DFT results

Compound & Symmetry & Case & Functional & Remark & Result & experiment \\
\hline
CaPbHf2O6 & P4/mmm & on the lattice of CaPbTi2O6 & DFT-PBE & - & average nearest-neighbor distance 2.114 Å; mean distance d$_{avg}$ of the 6 nearest atoms from the Hf site 1.964 Å & - \\
TiSnSe4 & Imma & - & DFT-r2SCAN & doubtful: it includes the strain energy of another functional's geometry & ΔE$_{f}$ -0.79 eV per atom & - \\
B11 TiAg & - & - & DFT-r2SCAN & - & calculated E$_{g}$ 0.00 eV & - \\
ZrSiO$_{4}$ & C2 & - & MACE-MPA-0+D3(BJ) (machine-learned potential) & - & volume 21.9 Å³ per atom & ZrSiO4 (I41/amd): volume 10.90 Å³/atom (diffraction) \\
Ti$_{2}$W$_{2}$IrCu$_{3}$ & I4mm & - & DFT-PBE & - & ΔE$_{f}$ -0.03 eV per atom & - \\
Ce2RuAlO6 & P4/mmm & - & MACE-MPA-0 (machine-learned potential) & without LO-TO splitting & ω$_{max}$(Γ) 800 cm^-1 & - \\
Sr$_{2}$RuNbO$_{6}$ & I4/m & (001)-plane biaxial strain: +1.5%, cell clamped out of plane & DFT-PBEsol & - & magnetic moment per atom 0.10 Bohr magnetons per atom & - \\
Mg$_{3}$CdZn$_{4}$O$_{8}$ & Pm & -1% uniaxial strain parallel to [001] & PBE+D4 & - & m$_{h}$* (harmonic average over directions) 0.672 m₀ & - \\